Task: estimate the GGA-PBEsol result for Ti3V2N5 (R-3m) (+3% uniaxial strain along [0001], other dimensions held).
Answer: axial stress under uniaxial loading (tensile positive) 15.05 GPa

Q: What does GGA-PBEsol give for rock-salt BaSe (Fm-3m) (at 1.5 GPa)?
A: The average volume per atom is 33.9 Å³/atom.
Experiment gives BaSe (Fm-3m) at ambient pressure a volume of 35.94 Å³/atom (diffraction).

Task: estimate the PW91 result for Mn (Fm-3m).
Answer: average DOS within approximately ±0.2 eV of the Fermi level 1.450 states/eV per atom and Fermi velocity averaged over the Fermi surface 4.124 10⁵ m/s

Q: What does SevenNet-0 (machine-learned potential) give for Cd3O2Se (P-3m1)?
A: The E_form is -0.75 eV per atom.

Task: estimate the r²SCAN+rVV10 result for Na3PaF8 (I4/mmm) (+2.4% uniaxial strain along [001], other dimensions held).
Answer: calculated E_gap 4.94 eV

Q: What does LDA give for ordered GeS0.5Se0.25Te0.25 (Pm) (+1% biaxial strain in the (001) plane)?
A: The average volume per atom is 21.7 Å³/atom.

Task: estimate the GLLB-SC result for ZnTe (P6_3mc).
Answer: effective mass of electrons 0.09 m_e
Experimentally, ZnTe (cubic, F-43m) has an electron mass of 0.122 m_e.

Q: What does GFN1-xTB (tight binding) give for Si3GeSn2 (Imm2) (-0.8% uniaxial strain along [001])?
A: The average volume per atom is 25.4 Å³/atom.

Q: What does GGA-PBEsol give for ordered Sn0.3Ge0.4Si0.3 (Cm)?
A: The lattice constant a is 21.40 Å, the length of lattice vector b is 4.147 Å, the cell length c is 5.856 Å, the theoretical density is 4.857 g/cm3, the mean nearest-neighbor separation is 2.460 Å and the β angle of the conventional unit cell is 105.9 °.

Task: estimate the PBEsol+D3 result for Al3PAs2 (Cmc21) (+1.5% uniaxial strain along [010]).
Answer: effective mass of electrons 0.31 m_e

Task: estimate the GGA-PBE result for ordered Hf0.5Zr0.25Ti0.25O2 (R3m) (at 6 GPa).
Answer: direction-averaged hole mass m_h (harmonic mean) 0.721 m_e

Task: estimate the SCAN result for Hf2ZrRuN4 (Pmmm).
Answer: average DOS within approximately ±0.2 eV of the Fermi level 0.334 states/eV per atom